{"compound": "tetragonal Ba8Ca(101) surface", "space_group": "I4/mmm, No. 139", "system": "11.2-Å-thick slab", "method": "HISS", "remark": "doubtful: it includes the strain energy of another functional's geometry", "surface energy σ [J m-2]": 0.4}
{"compound": "monoclinic NbW3S8", "space_group": "Pm, No. 6", "method": "rVV10", "density of states N(E) averaged over approximately EF ± 0.4 eV [states/eV per atom]": 0.302, "G_VRH [GPa]": 36.80, "E_Hill [GPa]": 91.36, "Hill-averaged Poisson ratio": 0.241}
{"compound": "tetragonal Nb4NiAs", "space_group": "P4/mcc, No. 124", "system": "As_{Ni} (q = 0), 24-atom cell, μi = μi(pure element)", "method": "r²SCAN+rVV10", "energy of formation [eV]": -1.3}
{"compound": "orthorhombic ordered Mg0.2Zn0.8O", "space_group": "Immm, No. 71", "method": "evGW0@r²SCAN", "computed widest DOS gap near the Fermi level EF [eV]": 3.602, "computed gap between the highest occupied and lowest unoccupied levels [eV]": 3.602, "experiment": "Mg0.2Zn0.8O (wurtzite, P63mc): band gap 3.58 eV (film, 300 K, UV-Vis transmittance and reflectance)"}
{"compound": "orthorhombic Cu2CdSiS4", "space_group": "Pmn2_1, No. 31", "system": "Se_{Cu}, substituted fraction x = 1/8", "method": "DFT (PBEsol)", "net spin magnetisation per cell [μ_B]": 0.926, "maximum local spin moment [μ_B]": 0.201}
{"compound": "rhombohedral Sc4HfAl2(0001) surface", "space_group": "R-3m, No. 166", "system": "21.8-Å-thick slab", "method": "DFT-LDA", "workfunction [eV]": 3.0}
{"compound": "CdNiF4", "space_group": "Cmmm", "system": "(010) surface, 10.4 Å film", "method": "DFT (r2SCAN)", "net magnetization [μ_B/atom]": 0.3}
{"compound": "rhombohedral Mn3Fe2Co2", "space_group": "R3m, No. 160", "method": "MEAM (force field)", "remark": "without LO-TO splitting", "highest optical phonon frequency at Γ [cm-1]": 268}
{"compound": "monoclinic ordered Sn0.125Ge0.75Si0.125", "space_group": "Cm, No. 8", "system": "Vac_{Ge} (q = 0) (site 4 of 12), supercell of 32 atoms", "method": "hybrid DFT (HSE06)", "density of states N(E) averaged over approximately EF ± 0.4 eV [states/eV per atom]": 0.102}
{"compound": "cubic TiCu2Ga", "space_group": "Fm-3m, No. 225", "method": "r²SCAN+D3(BJ)-ATM", "density of states N(E) averaged over approximately EF ± 0.2 eV [states/eV per atom]": 0.383, "⟨vF⟩ [10⁵ m/s]": 5.453}
{"compound": "tetragonal Hf2PtSi2", "space_group": "P4/mbm, No. 127", "method": "PET-OMat-S (machine-learned potential)", "elastic stiffness c44 [GPa]": 104.0, "Hill-averaged Poisson ratio": 0.281, "isotropic aggregate VP [km/s]": 4.744, "transverse wave speed cT in a polycrystalline solid [km/s]": 2.618, "θD^el [K]": 340.8}
{"compound": "orthorhombic BaCaCdAsBi(100) surface", "space_group": "Cmc2_1, No. 36", "system": "4.6-Å-thick slab", "method": "DFT (r2SCAN)", "computed band-gap energy [eV]": 1.1}
{"compound": "Rb2Zn2OS2", "space_group": "C2/m", "system": "neutral Zn vacancy, 28-atom cell", "method": "DFT (PBEsol)", "remark": "doubtful: the moment doesn't fit the electron count, so bands are partly filled on this k-mesh", "net spin magnetisation per cell [μ_B]": 1.31, "maximum local spin moment [μ_B]": 0.364}
{"compound": "rhombohedral CsRb2YI6", "space_group": "R3, No. 146", "system": "Br_{I} (site 1 of 2), substituted fraction x = 1/18", "method": "DFT (r2SCAN)", "energy of substitution [eV]": -0.6}
{"compound": "GeBi2Se4", "space_group": "R-3m", "system": "Ti substituting for Bi, 1 in 8", "method": "LAK", "net spin magnetisation per cell [μ_B]": 1, "maximum local spin moment [μ_B]": 0.901}
{"compound": "cubic Ti6Ru7Al16", "space_group": "Fm-3m, No. 225", "system": "Al_{Ti} (q = 0), 29-atom cell, μi = μi(pure element)", "method": "LAK", "remark": "doubtful: it includes the strain energy of another functional's geometry", "energy of formation [eV]": -0.6}